Simulation summary

PET-OMAD-S (machine-learned potential) predicts that NVW (P4/nmm) has a volume of 10.9 Å³ per atom.
PET-MAD-S 1.6 (machine-learned potential) predicts that wurtzite lithium chloride (under 3 GPa) has a volume of 18.6 Å³ per atom. Measurements on LiCl (Fm-3m) at ambient pressure find a volume of 17.00 Å³/atom (diffraction).
DFT (PBE) predicts that CoCu (P6̄m2) has a volume of 11.5 Å³ per atom.
PET-OMat-S (machine-learned potential) gives AlLa₂MnO₆ (P4/mmm) a volume of 11.6 Å³ per atom.
r2SCAN meta-GGA gives Al₂C₂Nb₃Zr (P3m1) a volume of 15.1 Å³ per atom.
MACE-MPA-0 (machine-learned potential) predicts that Ge₃Os₂ (P4̄c2) has a volume of 15.7 Å³ per atom. When it is measured, the volume is 15.02 Å³/atom (diffraction).
DFT (PBEsol) predicts that CNVZr (R3m) has a volume of 10.4 Å³ per atom.
r2SCAN meta-GGA gives CoNi₂Si (Fm3̄m) (remark: doubtful) a volume of 10.7 Å³ per atom.
DFT (PBE) predicts that Cd₅S₂SeTe₂ (I4̄m2) has a volume of 30.6 Å³ per atom.
MACE-MPA-0 (machine-learned potential) predicts that Al₂N₅Sc₃ (I4/mmm) has a volume of 10.5 Å³ per atom.
PET-OMAD-S+D3(BJ) (machine-learned potential) gives Hf₂KO₆Sc (Amm2) (under 5 GPa) a volume of 12.9 Å³ per atom.
SevenNet-l3i5 (machine-learned potential) gives PtAuIn2Ge2 (R-3m) (+0.8% uniaxial strain along [11-20]) a volume of 22.2 Å³ per atom.